Calculated properties

Compound; Symmetry; experiment; Theory; Elastic constant C12 [GPa]; Elastic constant C44 [GPa]; Largest spin moment on one atom [μB]
gamma′-Ni3Al; Pm-3m; C12 = 149 GPa, C44 = 125.1 GPa (single crystal, 300 K), ordered moment = 0.075 μB (cubic Cu3Au type (L1_2), for Ni, magnetisation); DFT (PBEsol); 169.7; 144.7; 0.239